Computed values

Crystal, Symmetry, System, Functional, Remark, Result, experimental value
ilmenite sodium metaniobate, -, -, DFT (PBE), -, density 4.083 g/cm^3; mean nearest-neighbour (NN) spacing 1.999 angstrom; lattice parameter along the a axis 5.387 angstrom; unit cell dimension c 15.91 angstrom; minimum distance from Nb to any other atom 1.900 angstrom, "a = 5.343, c = 15.649 Å (time-of-flight powder neutron diffraction); NaNbO3 (orthorhombic, Pbcm): density = 4.55 g/cm³"
Fe2Hf, "Fd-3m, #227", -, DFT (PBEsol), -, density 11.82 g/cm^3; mean nearest-neighbour (NN) spacing 2.574 angstrom; lattice parameter along the a axis 6.883 angstrom; average nearest-neighbor distance at the 6-coordinate Fe site 2.434 angstrom, a = 7.02 Å
Mo3Nb, "C2/m, #12", Immm order, DFT (PBEsol), -, density 10.00 g/cm^3; mean nearest-neighbour (NN) spacing 2.722 angstrom, -
ZrPbSr2O6, "Fm-3m, #225", -, r2SCAN meta-GGA, -, density 6.439 g/cm^3; mean nearest-neighbour (NN) spacing 2.248 angstrom; lattice parameter along the a axis 8.376 angstrom; average nearest-neighbor distance at the 6-coordinate Zr site 2.062 angstrom, -
Ti2HfPb3O9, "P4mm, #99", -, DFT (PBEsol), -, density 8.836 g/cm^3; mean nearest-neighbour (NN) spacing 2.046 angstrom; lattice parameter along the a axis 3.962 angstrom, -
InPbLi2, "Pmmm, #47", P4/mmm order with 33% unlike pairs, DFT (PBE), -, density 6.543 g/cm^3; mean nearest-neighbour (NN) spacing 3.013 angstrom, -
Al3GaIn2P6, "P3m1, #156", -, DFT (PBE), -, density 3.462 g/cm^3; mean nearest-neighbour (NN) spacing 2.414 angstrom; lattice parameter along the a axis 3.987 angstrom; unit cell dimension c 19.73 angstrom; average nearest-neighbor distance at the 4-coordinate P site 2.451 angstrom, -
GeC7, "P-43m, #215", +0.5% biaxial strain in the (001) plane, DFT (PBE), -, density 4.456 g/cm^3; mean nearest-neighbour (NN) spacing 1.659 angstrom; minimum first-shell distance around Ge 1.829 angstrom; distance from germanium to the furthest atom in its first coordination sphere 1.829 angstrom; strain along the (001) plane normal -0.212 %, -
LiCl, F-43m, -, DFT (PBEsol), -, density 1.749 g/cm^3; mean nearest-neighbour (NN) spacing 2.356 angstrom; lattice parameter along the a axis 5.440 angstrom; average nearest-neighbor distance at the 4-coordinate Li site 2.356 angstrom, "LiCl (cubic, Fm-3m): density = 2.07 g/cm³ (298 K)"
ordered Zn0.5Hg0.5S0.5Te0.5, "R3m, #160", -, DFT (PBE), -, density 6.279 g/cm^3; mean nearest-neighbour (NN) spacing 2.493 angstrom; lattice parameter along the a axis 4.317 angstrom; unit cell dimension c 20.93 angstrom; average nearest-neighbor distance at the 4-coordinate Zn site 2.579 angstrom, -
B2 MgAu, -, -, DFT (PBE), -, density 10.20 g/cm^3; mean nearest-neighbour (NN) spacing 2.860 angstrom; lattice parameter along the a axis 3.303 angstrom; average nearest-neighbor distance at the 8-coordinate Mg site 2.860 angstrom, a = 3.266 Å (CsCl type (B2))
NbVS4, "Cmmm, #65", -, DFT (PBEsol), -, density 4.129 g/cm^3; mean nearest-neighbour (NN) spacing 2.331 angstrom; lattice parameter along the a axis 8.219 angstrom; b-axis lattice constant 8.281 angstrom; unit cell dimension c 3.215 angstrom; average nearest-neighbor distance at the 3-coordinate S site 2.369 angstrom, -
SnGeC8, R3m, -, DFT (PBE), -, density 5.384 g/cm^3; mean nearest-neighbour (NN) spacing 1.662 angstrom; lattice parameter along the a axis 2.767 angstrom; unit cell dimension c 40.10 angstrom; average nearest-neighbor distance at the 4-coordinate C site 1.776 angstrom, -
rock-salt ZnTe, Fm-3m, -, DFT (PBEsol), -, density 7.061 g/cm^3; mean nearest-neighbour (NN) spacing 2.831 angstrom; lattice parameter along the a axis 5.662 angstrom; average nearest-neighbor distance at the 6-coordinate Zn site 2.831 angstrom, ZnTe (F-43m): density = 5.65 g/cm³
rock-salt AgF, Fm-3m, -, DFT (PBE), -, density 6.684 g/cm^3; mean nearest-neighbour (NN) spacing 2.507 angstrom; lattice parameter along the a axis 5.014 angstrom; average nearest-neighbor distance at the 6-coordinate Ag site 2.507 angstrom, "density = 7.076 g/cm³ (293 K), a = 4.93 Å (NaCl type)"
PbSnTl2I6, "P4/mmm, #123", -, DFT (PBEsol), -, density 5.405 g/cm^3; mean nearest-neighbour (NN) spacing 3.300 angstrom; lattice parameter along the a axis 8.649 angstrom; unit cell dimension c 6.144 angstrom; average nearest-neighbor distance at the 12-coordinate Tl site 4.331 angstrom, -
AlP, P-6m2, -, DFT (PBEsol), -, density 2.923 g/cm^3; mean nearest-neighbour (NN) spacing 2.545 angstrom; lattice parameter along the a axis 3.542 angstrom; unit cell dimension c 3.031 angstrom; minimum distance from Al to any other atom 2.545 angstrom, "AlP (zincblende, F-43m): density = 2.401 g/cm³"
CuMgO2, "P-6m2, #187", -, r2SCAN meta-GGA, -, density 4.604 g/cm^3; mean nearest-neighbour (NN) spacing 2.013 angstrom; lattice parameter along the a axis 3.486 angstrom; unit cell dimension c 4.107 angstrom; average nearest-neighbor distance at the 4-coordinate Cu site 2.023 angstrom, -
AlIn2N3, P3m1, -, PBE+D3(BJ), -, density 6.421 g/cm^3; mean nearest-neighbour (NN) spacing 2.051 angstrom; lattice parameter along the a axis 3.289 angstrom; unit cell dimension c 16.48 angstrom; average nearest-neighbor distance at the 3-coordinate In site 2.141 angstrom, -
ZnNa6Sb2, "C2/m, #12", -, DFT (PBEsol), -, density 2.977 g/cm^3; mean nearest-neighbour (NN) spacing 3.001 angstrom; lattice parameter along the a axis 9.187 angstrom; b-axis lattice constant 5.307 angstrom; unit cell dimension c 10.68 angstrom; β (conventional cell) 106.9 deg, -
SnTi3S8, "P-4m2, #115", -, DFT (PBE), -, density 3.683 g/cm^3; mean nearest-neighbour (NN) spacing 2.431 angstrom; lattice parameter along the a axis 4.249 angstrom; unit cell dimension c 12.96 angstrom; average nearest-neighbor distance at the 4-coordinate Ti site 2.401 angstrom, -
ordered In0.75Ga0.25Sb0.5As0.5, "P3m1, #156", -, DFT (PBEsol), -, density 5.591 g/cm^3; mean nearest-neighbour (NN) spacing 2.643 angstrom; lattice parameter along the a axis 4.376 angstrom; unit cell dimension c 14.46 angstrom; average nearest-neighbor distance at the 4-coordinate Sb site 2.771 angstrom, -
CuIr2, "I4/mcm, #140", -, DFT (PBE), -, density 17.79 g/cm^3; mean nearest-neighbour (NN) spacing 2.415 angstrom; lattice parameter along the a axis 6.184 angstrom; unit cell dimension c 4.372 angstrom; average nearest-neighbor distance at the 5-coordinate Ir site 2.596 angstrom, -
SrMnO3 (strontium manganese trioxide), "C222_1, #20", -, DFT (PBEsol), not the ground state, density 5.474 g/cm^3; mean nearest-neighbour (NN) spacing 1.994 angstrom; lattice parameter along the a axis 5.436 angstrom; b-axis lattice constant 9.376 angstrom; unit cell dimension c 9.073 angstrom; minimum distance from Mn to any other atom 1.848 angstrom, "a = 5.444, b = 9.421, c = 9.063 Å (4-layer polytype, powder, 100 K, combined neutron and synchrotron X-ray Rietveld refinement, on the paper's own axes)"